Calculated properties

[GGA-PBEsol] NiAu2Sn4 (C2/m): mean atomic volume = 21.6 Å^3/atom
[vdW-DF2] In2Ga2Se3Te (Pm): mean atomic volume = 32.8 Å^3/atom
[MACE-MPA-0 (machine-learned potential)] Tl2PdHgCl6 (C2/m): mean atomic volume = 33.8 Å^3/atom
[EAM (force field)] Co7CuAg2 (Amm2): mean atomic volume = 12.5 Å^3/atom
[SCAN+rVV10] ytterbium(II) bromide (Pnnm): mean atomic volume = 30.4 Å^3/atom [expt.: volume = 33.46 Å³/atom (diffraction)]
[N12] K4CuAgSbBi (Cm): mean atomic volume = 34.3 Å^3/atom
[r²SCAN] BaSe2S (P-421m): mean atomic volume = 28.1 Å^3/atom
[MACE-MPA-0 (machine-learned potential)] Nb2VSe4 (C2/m) (remark: not the ground state): mean atomic volume = 19.7 Å^3/atom
[HSE] ordered In0.8Ga0.2As (I-4m2): mean atomic volume = 27.3 Å^3/atom
[HSE] Lu4Hf3O12 (P-1): mean atomic volume = 12.7 Å^3/atom
[HSE] Al2SiSe (I-42d): mean atomic volume = 23.3 Å^3/atom
[r²SCAN] Co2AlSi (P21): mean atomic volume = 11.2 Å^3/atom
[GGA-PBEsol] ErV2Ga4 (I4/mmm): mean atomic volume = 15.7 Å^3/atom [expt.: volume = 16.22 Å³/atom (diffraction)]
[GAM] CdHgZn2Te2Se2 (Pm): mean atomic volume = 31.7 Å^3/atom
[MACE-MPA-0 (machine-learned potential)] MgLaPt (P4/nmm): mean atomic volume = 23.6 Å^3/atom
[r²SCAN+rVV10] FePt3Cu4 (P-1): mean atomic volume = 13.1 Å^3/atom
[SG4] RuRh3 (P63/mmc): mean atomic volume = 13.5 Å^3/atom
[SevenNet-l3i5 (machine-learned potential)] TaNb8 (I4/mmm): mean atomic volume = 18.3 Å^3/atom
[PET-OMat-S (machine-learned potential)] AgCdInS3 (Cm): mean atomic volume = 25.6 Å^3/atom
[HSE06+D3] Sb4STe5 (C2/m): mean atomic volume = 30.8 Å^3/atom
[r²SCAN] TiPt2Cu (P4/mmm): mean atomic volume = 14.5 Å^3/atom
[MACE-MPA-0 (machine-learned potential)] Mn3NiP4 (Pm): mean atomic volume = 11.4 Å^3/atom
[SevenNet-l3i5 (machine-learned potential)] lead diselenide (Pa-3): mean atomic volume = 32.0 Å^3/atom
[GGA-PBEsol] chalcopyrite copper aluminum sulfide: mean atomic volume = 18.0 Å^3/atom [expt.: volume = 18.38 Å³/atom (diffraction)]
[r²SCAN] Ba3Cu2O5 (Immm): mean atomic volume = 16.2 Å^3/atom
[r²SCAN+D3(BJ)] TaAu (P4/mmm): mean atomic volume = 17.1 Å^3/atom
[GGA-PBEsol] TbNi2B2C (I4/mmm): mean atomic volume = 10.5 Å^3/atom [expt.: volume = 10.96 Å³/atom (diffraction)]
[GGA-PBEsol] ordered Zn0.2Cd0.2Hg0.6S0.2Te0.8 (Cm): mean atomic volume = 31.2 Å^3/atom
[r²SCAN] Rb2AgNbS4 (Fddd): mean atomic volume = 30.2 Å^3/atom [expt.: volume = 29.60 Å³/atom (diffraction)]
[r²SCAN+D3(BJ)] ordered WSTe0.25Se0.75 (Cm): mean atomic volume = 19.8 Å^3/atom
[r²SCAN] Ti3VO8 (Immm): mean atomic volume = 10.2 Å^3/atom
[GGA-PBEsol] BaSbO3 (C2/m): mean atomic volume = 15.1 Å^3/atom